Q: What does MS-PBEl give for MgTaPt2 [P4/mmm]?
A: The electronic density of states near the Fermi level (within about 0.4 eV) is 0.400 states/eV per atom.

Q: What does HSE06 hybrid DFT give for AuCuS [Cmcm] (at the lattice parameters of AgCuS)?
A: The computed VBM–CBM gap is 0.72 eV.

Task: estimate the rVV10 result for MnFeTe2 [P-4m2] (remark: doubtful: the cells may be in different spin or electronic states, so their differences needn't come from the stated change).
Answer: second-order elastic constant C12 52.27 GPa, second-order elastic constant C13 21.05 GPa, second-order elastic constant C33 47.25 GPa, second-order elastic constant C44 16.01 GPa and highest spin moment of any atom 2.241 μB

Task: estimate the r2SCAN meta-GGA result for 4H hexagonal silver ((0001) in-plane biaxial strain of +1%).
Answer: frequency of the lowest Γ-point optical mode (negative values denote imaginary frequencies) 51.25 1/cm

Q: What does HSE06 hybrid DFT give for Li2CdThTe4 [P2/m]?
A: The computed min. direct gap is 1.503 eV.

Task: estimate the WC result for ScTiMn4 [F-43m] ((111) in-plane biaxial strain of -3%).
Answer: electronic density of states near the Fermi level (within about 0.2 eV) 1.162 states/eV per atom, near-EF spin polarization 25.66 % and highest spin moment of any atom 0.973 μB

Task: estimate the DFT-LDA result for TiAuAl [P-62m] (on the lattice of TiIrAl).
Answer: computed VBM–CBM gap 0.00 eV

Q: What does PET-OMat-S (machine-learned potential) give for Pt5AlSn [P4/mmm]?
A: The formation energy per atom is -0.54 eV atom⁻¹.

Task: estimate the GW (G0W0 from HSE06) result for Ba3SrO4 [Pm-3m].
Answer: computed VBM–CBM gap 3.87 eV

Q: What does DFT (PBEsol) give for K3ScCl6 [R-3] (+0.8% uniaxial strain along [0001]) (remark: without LO-TO splitting)?
A: The highest phonon wavenumber at q = 0 (without LO–TO splitting) is 285 1/cm.

Q: What does RS-DDH give for lead hafnate [Cm]?
A: The computed VBM–CBM gap is 3.89 eV.
Experiment gives PbHfO3 (perovskite, Pbam) a band gap of 3.4 eV (optical measurement).

Q: What does PET-OMat-S (machine-learned potential) give for InAgAs2 [P2/m] (remark: without LO-TO splitting)?
A: The highest phonon wavenumber at q = 0 (without LO–TO splitting) is 219 1/cm.